Calculated properties

compound; space group; system; functional; remark; result; experimental value
TlOsBr6; R-3m; uniaxial [11-20] strain of +1.5%; r2SCAN; -; "reciprocal of the direction-averaged inverse hole effective mass 1.437 m_e; maximum atom-resolved spin moment 1.990 Bohr magnetons"; -
TiPb2SiO6; P4/mmm; -; vdW-DF-C09; -; reciprocal of the direction-averaged inverse hole effective mass 0.394 m_e; -
CaTl2Se2O8; R-3m; on the lattice of SrTl2Se2O8; r2SCAN; -; reciprocal of the direction-averaged inverse hole effective mass 1.917 m_e; -
GdCuSTe; R-3m; +1% uniaxial strain along [0001]; PBEsol; -; "reciprocal of the direction-averaged inverse hole effective mass 0.517 m_e; maximum atom-resolved spin moment 6.749 Bohr magnetons; strain energy E_s 0.377 meV atom⁻¹; uniaxial stress (+ tensile, − compressive) 0.617 GPa"; -
PtS; P42/mmc; +1.5% biaxial strain in the (001) plane; PBEsol; doubtful; reciprocal of the direction-averaged inverse hole effective mass 0.367 m_e; -
PbSbSe2I; C2/m; under 1.5 GPa; r2SCAN; -; reciprocal of the direction-averaged inverse hole effective mass 0.545 m_e; -
KTlCdSnTe4; I222; -; LDA; -; reciprocal of the direction-averaged inverse hole effective mass 0.607 m_e; -
K2PtF6; P-3m1; -; LDA; doubtful; reciprocal of the direction-averaged inverse hole effective mass 3.872 m_e; -
S (sulfur); P2_1/c; -; rev-vdW-DF2; -; reciprocal of the direction-averaged inverse hole effective mass 1.144 m_e; -
Ga4InP2As3; Imm2; uniaxial [010] strain of -1%; r2SCAN; -; reciprocal of the direction-averaged inverse hole effective mass 0.319 m_e; -
chalcopyrite copper gallium telluride; -; uniaxial [110] strain of -0.5%; PBEsol; -; "reciprocal of the direction-averaged inverse hole effective mass 0.097 m_e; strain energy E_s 0.155 meV atom⁻¹; uniaxial stress (+ tensile, − compressive) -0.372 GPa"; CuGaTe2 (I-42d): hole mass = 0.65 m_e (powder, doped, 300 K, density-of-states mass from measured Seebeck and Hall data)
KCN (potassium cyanide); R3m; -; BEEF-vdW; -; reciprocal of the direction-averaged inverse hole effective mass 3.720 m_e; -
Cd6S4SeTe; Cm; -; r2SCAN; -; reciprocal of the direction-averaged inverse hole effective mass 0.339 m_e; -
SrIn2O4 (strontium indate); C2/m; -; r2SCAN+D3(BJ); -; reciprocal of the direction-averaged inverse hole effective mass 1.648 m_e; -
orthorhombic Bi2Se3; Pnma; +0.75% shear strain between [010] and [001]; PBEsol; doubtful; reciprocal of the direction-averaged inverse hole effective mass 0.312 m_e; unstrained Bi2Se3 (R-3m): hole mass = 0.12 m_e
ZrBa2S2Te2; I4/mmm; -; LAK; -; reciprocal of the direction-averaged inverse hole effective mass 0.345 m_e; -
CuC2N3 (copper(I) dicyanamide); Pnma; (001)-plane biaxial strain: +2%, cell clamped out of plane; PBEsol; doubtful; reciprocal of the direction-averaged inverse hole effective mass 1.068 m_e; -
Pb2ZnS3; Immm; -; LAK; doubtful; reciprocal of the direction-averaged inverse hole effective mass 0.331 m_e; -
Ga2MnS2Se2; P1; -; PBEsol; -; "reciprocal of the direction-averaged inverse hole effective mass 0.424 m_e; shear modulus (VRH average) 21.45 GPa; VRH-averaged elastic modulus E 54.53 GPa; maximum atom-resolved spin moment 4.102 Bohr magnetons; Poisson's ratio (Voigt–Reuss–Hill average) 0.271; longitudinal wave velocity of the polycrystalline aggregate 3.948 km s⁻¹"; -
orthorhombic tridymite (SiO2); C2221; -; PBEsol+D3; doubtful; reciprocal of the direction-averaged inverse hole effective mass 2.761 m_e; -
C10H10Br2N2; P-1; under 3 GPa; EV93; -; reciprocal of the direction-averaged inverse hole effective mass 2.729 m_e; -
SbAlO3; R3m; -; PBEsol; -; "reciprocal of the direction-averaged inverse hole effective mass 1.192 m_e; median optical excitation energy 6.417 eV"; -
Al3Y2BN6; R3; -; r2SCAN; doubtful; reciprocal of the direction-averaged inverse hole effective mass 1.029 m_e; -
inverse perovskite Sr3GeO; Pnma; (001)-plane biaxial strain: -0.75%; PBEsol; doubtful: the gap is so narrow that the bands may be inverted; reciprocal of the direction-averaged inverse hole effective mass 0.120 m_e; -